Task: estimate the HSE06@PBE result for the (11-20) surface of delafossite silver aluminate (space group R-3m) (slab thickness = 4.4 Å).
Answer: computed band gap 2.78 eV
When bulk AgAlO2 (3-layer polytype, R-3m) is measured, the band gap is 3.2 eV (powder, diffuse reflectance).

Q: What does DFT-r2SCAN give for the (11-20) surface of In5P2As3 (space group R3m) (4.3 Å film)?
A: The ionization energy is 5.46 eV.